Simulation summary

HfMoN₂ in No. 187
functional: PET-OMat-S (machine-learned potential)
bulk modulus B_0: 286 GPa

TaMoPt₂ in No. 25
functional: MACE-MPA-0 (machine-learned potential)
bulk modulus B_0: 254 GPa

Ba₂ScTaO₆ in No. 123
functional: DFT (LDA)
bulk modulus B_0: 172 GPa

Cd₂Hg₃Se₃Te₂ in No. 160
functional: MACE-MPA-0 (machine-learned potential)
bulk modulus B_0: 37 GPa

CdMg4S5 in R3m
functional: PET-MAD-S 1.6 (machine-learned potential)
bulk modulus B_0: 58 GPa

wurtzite ZnO in P63mc
functional: PET-MAD-S 1.6+D3(BJ) (machine-learned potential)
bulk modulus B_0: 151 GPa
expt.: bulk modulus = 142.4 GPa (wurtzite)

MnCoPdPt in No. 25
functional: MACE-MPA-0 (machine-learned potential)
remark: not the ground state
bulk modulus B_0: 178 GPa

titanium mononitride
functional: WC
bulk modulus B_0: 297 GPa
expt.: bulk modulus = 318 GPa (rock-salt)

Al₃P₂As in No. 156
functional: DFT-PBE
bulk modulus B_0: 77 GPa

Al3As2Sb in I-4m2
functional: SevenNet-0 (machine-learned potential)
bulk modulus B_0: 60 GPa

antifluorite dimagnesium stannide
functional: MACE-MPA-0 (machine-learned potential)
bulk modulus B_0: 44 GPa
expt.: bulk modulus = 41.66 GPa (298 K, adiabatic)

defect chalcopyrite HgGa2Se4 in I-4
functional: PET-OMat-S (machine-learned potential)
bulk modulus B_0: 31 GPa
expt.: bulk modulus = 39 GPa (powder, high-pressure XRD to 13.2 GPa in methanol-ethanol)

NbSiC2 in P-4m2
functional: PET-OMat-S (machine-learned potential)
bulk modulus B_0: 184 GPa

AlB₄N₅ in No. 160
functional: PET-MAD-S 1.6 (machine-learned potential)
bulk modulus B_0: 311 GPa

Sr₂TiFeO₆ in No. 225
functional: DFT-r2SCAN
bulk modulus B_0: 179 GPa

stishovite (SiO2) in P42/mnm
functional: DFT (LDA)
bulk modulus B_0: 313 GPa
expt.: bulk modulus = 313 GPa (rutile type, single crystal, single-crystal XRD compression)

PbGe in No. 216
functional: SevenNet-l3i5 (machine-learned potential)
bulk modulus B_0: 33 GPa

Cu₂SSe in No. 166
functional: PET-OMat-S (machine-learned potential)
bulk modulus B_0: 96 GPa

Zn₄SeTe₃ in No. 25
functional: DFT (LDA)
bulk modulus B_0: 59 GPa

GaAlNP in No. 156
functional: PET-OMAD-S (machine-learned potential)
bulk modulus B_0: 113 GPa

w-boron nitride
functional: DFT-PBEsol
bulk modulus B_0: 387 GPa
expt.: bulk modulus = 400 GPa (wurtzite, 300 K)

HfIr₂ in No. 227
functional: DFT (LDA)
bulk modulus B_0: 310 GPa

SrZrNi₄P₄ in No. 12
functional: SevenNet-l3i5 (machine-learned potential)
bulk modulus B_0: 127 GPa

Ge₅Sn₇ in No. 8
functional: PET-MAD-S 1.6 (machine-learned potential)
bulk modulus B_0: 48 GPa

Na₂Ag₂SeTe in No. 99
functional: PET-OMat-S (machine-learned potential)
bulk modulus B_0: 32 GPa

Ga4TeSe3 in P3m1
functional: PET-OMAD-S+D3(BJ) (machine-learned potential)
bulk modulus B_0: 37 GPa

Ni₂InSn in No. 225
functional: PET-OMat-S (machine-learned potential)
bulk modulus B_0: 114 GPa

Sr₂HfZrO₆ in No. 123
functional: DFT-PBEsol
bulk modulus B_0: 170 GPa

zincblende SiGe in No. 216
functional: GFN1-xTB (tight binding)
bulk modulus B_0: 76 GPa

CGeSi₁₄ in No. 111
functional: PET-OMAD-S (machine-learned potential)
bulk modulus B_0: 96 GPa

CsCl-type RhIn in Pm-3m
functional: DFT-PBEsol
bulk modulus B_0: 175 GPa

NiBe₃ in No. 221
functional: PET-OMat-S (machine-learned potential)
bulk modulus B_0: 166 GPa